Formula; Space group; Theory; Volume [Å³/atom]; measured
tetragonal AlV; P4/mmm; r2SCAN; 14.8; -
orthorhombic W₂TaScC₄; Pnma; r2SCAN; 10.9; -
orthorhombic NiMg₄O₅; Ama2; r2SCAN+U; 9.4; -
rhombohedral Sc₄N₃Br; R-3m; r2SCAN; 13.8; -
monoclinic Al₂₀Ga₆NiNa₂O₄₁; C2/m; HSE06; 9.8; -
monoclinic Ni₂Cu₁₂Li₂Te₁₅; Pm; PBEsol; 21.9; -
B1 ZnO; -; HSE06; 9.8; ZnO (P63mc): volume = 11.90 Å³/atom (293 K, diffraction)
PbO; I4/mmm; r2SCAN; 24.8; PbO (P4/nmm): volume = 19.67 Å³/atom (182 K, diffraction)
LiAlAs4; F222; r2SCAN+rVV10; 21.9; -
tetragonal Zr₂HfAs₃; I4/mmm; r2SCAN; 20.1; -
tetragonal La₂CaO₂; I4/mmm; r2SCAN; 30.4; -
cubic TiSr₂GeO₆; Fm-3m; r2SCAN; 11.4; -
trigonal Mg₂GeSeBrCl₃; P3m1; r2SCAN; 25.8; -
AlTe3; P-3m1; r2SCAN+D4; 32.7; -
RbZr10O4N8; P21/m; r2SCAN; 13.7; -
monoclinic ThTe₃; P2₁/m; vdW-DF-cx; 34.2; -
orthorhombic YCaSiO₃N; Pnma; r2SCAN; 14.1; -
orthorhombic GaInHf₄N₂; Pmmn; r2SCAN; 16.1; -
orthorhombic RuO₂; Pnma; r2SCAN+rVV10; 11.4; RuO2 (P42/mnm): volume = 10.46 Å³/atom (diffraction)
rhombohedral ReTa₂N; R-3m; r2SCAN; 13.8; -
monoclinic ReMo₂Ba₂KO₁₂; C2/c; r2SCAN; 16.8; -
orthorhombic LaSb₂Se; Cmcm; rev-vdW-DF2; 29.3; -
cubic PbCa₃S₄; I4₁32; r2SCAN+rVV10; 23.8; -
trigonal Cu₁₁Ba₂Li₄; P-3m1; r2SCAN+rVV10; 19.4; -